| compound | space group | case | method | remark | result | experimental value |
|---|---|---|---|---|---|---|
| ordered W0.5Mo0.5Si2 | C2/m, no. 12 | W_{Mo}[0], calculated in a cell of 36 atoms | GGA-PBEsol | - | density of states within about 0.4 eV of the Fermi level 0.123 states/eV per atom | - |
| MgCu2-type SrPt2 | - | Zr_{Sr}, sublattice concentration 1/8 | GGA-PBE | - | density of states within about 0.4 eV of the Fermi level 0.614 states/eV per atom | - |
| KRbH2 | P4/mmm | - | r²SCAN | - | lattice constant a 4.132 Å; lattice constant c 5.848 Å | - |
| Ni2Pt6GeSi3 | Pm | - | PET-OMat-S (machine-learned potential) | doubtful: the cell and its end members may not have kept one structure | energy of mixing from Ni8GeSi3 and Pt8GeSi3 in the Pm structure 15.19 meV/atom | - |
| BaSr2MgGe2O8 | P-3m1, no. 164 | P_{O} (2-fold site), sublattice concentration 1/16 | r2SCAN+rVV10 | - | calculated widest gap near the Fermi level 2.909 eV; calculated gap between filled and empty levels 0.000 eV | - |
| Bi3SbTe6 | R3m | Ge substituting for Bi (site 2 of 3), 1 in 12 | r2SCAN+rVV10+SOC | doubtful: it includes the strain energy of another functional's geometry | substitution energy 0.55 eV | - |
| beta-gallium selenide | P6_3/mmc, no. 194 | - | PET-OMAD-S+D3(BJ) (machine-learned potential) | - | formation energy -0.52 eV per atom | GaSe (phase not stated): formation enthalpy -38 kcal/mol (298 K) |
| Hf2CN(010) surface | C2/m, no. 12 | t_film = 6.5 Å | r²SCAN | - | work function 3.32 eV | - |
| CoPtSi2 | - | slab model of the (010) surface, around 12 Å in thickness, indices relative to the ordered structure's axes, outermost Pt exchanged for Ni | GGA-PBEsol | - | density of states within about 0.2 eV of the Fermi level 0.316 states/eV per atom | - |
| MoSeTe | P6_3mc, no. 186 | freestanding sheet, 3-layer | HSE06 | doubtful: the run may have ended in a false, metastable or unconverged electronic or spin state | calculated band gap 0.40 eV | - |
| Cd2ZnS2Se | P3m1 | (11-20) surface, 8.3 Å film | GGA-PBE | - | mean distance to the nearest neighbour 2.433 Å; distance between the film's outermost nuclei 6.657 Å; shortest distance between two atoms 2.281 Å | - |
| ordered Sn0.875Si0.125 | P-43m, no. 215 | Sb_{Si}, sublattice concentration 1/4 | PET-OMat-S (machine-learned potential) | - | substitution energy -0.30 eV | - |
| Li2TaNbO6(11-20) surface | R-3, no. 148 | t_film = 7.7 Å | GGA-PBEsol | - | electron affinity 4.16 eV | - |
| Zr3Al | - | slab model of the (0001) surface, approx. thickness 10 Å, Na instead of the outermost Zr | GGA-PBEsol | - | work function 3.21 eV | - |
| zincblende Si0.5Ge0.5(110) surface | - | film thickness: 11.9 Å, termination: H | GGA-PBE | - | surface energy relative to the bulk and H2 molecules 0.230 J/m² | - |
| PbGe5 | P2_1, no. 4 | - | PET-OMat-S (machine-learned potential) | - | formation energy 0.20 eV per atom | - |
| chalcopyrite In0.5Ga0.5P(110) surface | I-42d, no. 122 | t_film = 8.0 Å | GGA-PBE | - | electron affinity 3.98 eV | - |
| NaCl-type strontium telluride(110) surface | - | t_film = 9.4 Å | GGA-PBE | - | electron affinity 2.53 eV | SrTe (Fm-3m): electron affinity 2.4 eV (temperature dependence of conductivity and thermionic emission) |
| cerussite (lead carbonate) | Pnma, no. 62 | (001) facet, t_film = 8.6 Å | GGA-PBE | - | ionization energy 5.91 eV | - |
| ordered Cd0.5Zn0.5Te(11-20) surface | P3m1, no. 156 | t_film = 6.8 Å | PBE+D3(BJ) | - | electron affinity 3.61 eV | - |
| lithium iron arsenide(100) surface | P4/nmm, no. 129 | t_film = 9.3 Å | GGA-PBEsol | doubtful | surface energy 1.60 J/m² | - |
| YIn2N3 | Cmcm | - | GGA-PBE | - | calculated band gap 0.53 eV | - |
| GeAsSe | - | sheet | r²SCAN | - | ionization energy 5.93 eV | - |
| Ta2Nb4N3 | C2/m, no. 12 | - | PET-MAD-S 1.6 (machine-learned potential) | - | shear modulus (Hill average) 94.13 GPa; Young's modulus (Hill average) 247.7 GPa; highest zone-centre vibration of the computed cell 588.6 cm⁻¹; energy of mixing from Nb2N and Ta2N in the P-31m structure -10.07 meV/atom | - |
| PdNi3 | Pmmm | (110) surface, 8.3 Å film | GGA-PBEsol | - | work function 5.19 eV | - |
| ordered Hf0.5Zr0.5Cl4 | P2, no. 3 | - | PBE+D3(BJ) | doubtful | hole mass (harmonic mean over directions) 1.992 m_e | - |
| C40 HfSn2(0001) surface | - | t_film = 5.1 Å | PET-MAD-S 1.6 (machine-learned potential) | - | surface energy 1.22 J/m² | - |
| RuNiAl3(110) surface | I4mm, no. 107 | t_film = 4.3 Å | r²SCAN | - | work function 4.67 eV | - |
| B20 cobalt monogermanide | - | V_{Co}[0], calculated in a cell of 32 atoms | GGA-PBEsol | - | mean outward shift of the defect site's first shell of neighbours -0.036 Å; largest shift of a host atom 0.094 Å | - |
| Ta2Nb2AsP3 | Cm, no. 8 | - | r²SCAN | - | calculated band gap 0.00 eV | - |
| HfTa2C3(001) surface | I4/mmm, no. 139 | t_film = 20.2 Å | GGA-PBE | - | density of states within about 0.2 eV of the Fermi level 0.312 states/eV per atom | - |
| cuprite (cuprous oxide) | - | (111) facet, t_film = 7.3 Å | rigid-ion Morse (force field) | - | surface energy 0.73 J/m² | - |